hybrid DFT (HSE06) gives NaLu2NbO6 (space group R3) (R3 order with 12% unlike pairs) a computed energy band gap of 2.6 eV.

r2SCAN+SOC predicts that Au5Cu3 (space group P4/mmm) has a computed energy band gap of 0.0 eV.

hybrid DFT (HSE06) gives Ta3Ni4 (space group I4/mmm) ((110) plane strained biaxially by +1.6%, remaining dimensions unchanged) a density of states within about 0.2 eV of the Fermi energy of 0.352 states/eV per atom.

DFT (r2SCAN) predicts that HfWN2 (space group P-6) (-0.8% (10-10) biaxial strain) has a lattice parameter c of 5.780 angstrom, a volumetric mass density of 14.23 g/cm³, an average nearest-neighbor distance of 2.085 angstrom, a minimum distance from Hf to its nearest neighbors of 2.093 angstrom, a maximum first-shell Hf–neighbour separation r_max of 2.207 angstrom and an ε_zz (z normal to the (10-10) plane) of 0.592 %.

DFT (LDA) gives BeSnPSb (space group Cc) (remark: doubtful: it includes the strain energy of another functional's geometry) an E_f of -0.1 eV atom⁻¹.

vdW-DF2 gives PdAg3 (space group P6_3/mmc) an average volume per atom of 19 Å³/atom.

PET-OMat-S (machine-learned potential) predicts that Mg4TiSnO8 (space group P-1) (-0.5% (001) biaxial strain) has a ΔE vs. the undeformed cell of 0.448 meV atom⁻¹ and an avg. in-plane stress (+ = tension) of -1.193 GPa.

EAM (force field) gives Ti4FePd3 (space group P4/mmm) an average volume per atom of 16 Å³/atom.

DFT (LDA) gives AgGaSe2 (space group R-3m) an average volume per atom of 23 Å³/atom. As measured, AgGaSe2 (I-42d) has a volume of 24.42 Å³/atom (diffraction).

DFT (PBEsol) predicts that Ni5AgCu4Al2 (space group Cm) has an E_f of -0.2 eV atom⁻¹.

DFT (r2SCAN) predicts that ZrFeRhTl (space group F-43m) has a density of states within about 0.2 eV of the Fermi energy of 0.288 states/eV per atom, a mean Fermi speed of 2.291 10⁵ m/s, a G_H of 80.10 GPa, an E_VRH of 208.4 GPa, a stiffness matrix element C11 of 258.8 GPa and a stiffness matrix element C12 of 132.1 GPa.

WC predicts that Ta2WGe2 (space group P4/mbm) (+1.5% (001) biaxial strain) has a density of states within about 0.2 eV of the Fermi energy of 0.574 states/eV per atom.

SCAN gives TaTi (space group P4/nmm) (+1.5% (100) biaxial strain) an average volume per atom of 17 Å³/atom.

DFT (PBEsol) gives CaSbAsO6 (space group P312) (remark: without LO-TO splitting) a top zone-centre optical mode of 686 cm⁻¹.

LMBJ predicts that NaAgTlAlS4 (space group I-4) has a CBM effective mass of 0.57 mₑ.

hybrid DFT (HSE06) predicts that Ta7Ni (space group Im-3m) has an average volume per atom of 17 Å³/atom.

DFT (PBEsol) gives Mg2CuAlTe4 (space group I-42m) a stiffness matrix element C13 of 38.14 GPa, a stiffness matrix element C33 of 62.59 GPa, a stiffness matrix element C44 of 19.91 GPa, a VRH Poisson's ratio of 0.341, a longitudinal sound velocity v_l (polycrystalline) of 3.856 km s⁻¹ and a polycrystalline shear wave velocity of 1.895 km s⁻¹.

WC gives FeCSi (space group C2/m) (spin-polarized, FM) (remark: doubtful: it includes the strain energy of another functional's geometry) an E_f of 0.2 eV atom⁻¹.

DFT (PBEsol) gives In2AlN2As (space group P3m1) (+1% biaxial strain in the (0001) plane) an average volume per atom of 18 Å³/atom.

optB88-vdW predicts that Sc4Pd3Zn (space group P4/mmm) has a computed energy band gap of 0.0 eV.

revPBE0 gives AgH4C2N3Se2 (space group P2_1/c) (in the unit cell of AgH4C2N3S2) a computed smallest direct gap of 3.812 eV.

SevenNet-l3i5 (machine-learned potential) predicts that MnCo7 (space group Fm-3m) (-1% biaxial strain in the (001) plane) has a ΔE vs. the undeformed cell of 1.163 meV atom⁻¹ and an avg. in-plane stress (+ = tension) of -1.878 GPa.

PET-MAD-S 1.6+D3(BJ) (machine-learned potential) gives ZrPt2Se6 (space group C2/m) a minimum optical phonon frequency ω_min at the Γ point (imaginary modes negative) of 18.08 cm⁻¹.

PET-OMat-S (machine-learned potential) gives MnIrNiAl (space group Pmmm) (remark: doubtful: it relaxed to a cell whose proportions differ from the given one's by over 8%; without LO-TO splitting) a top zone-centre optical mode of 357 cm⁻¹.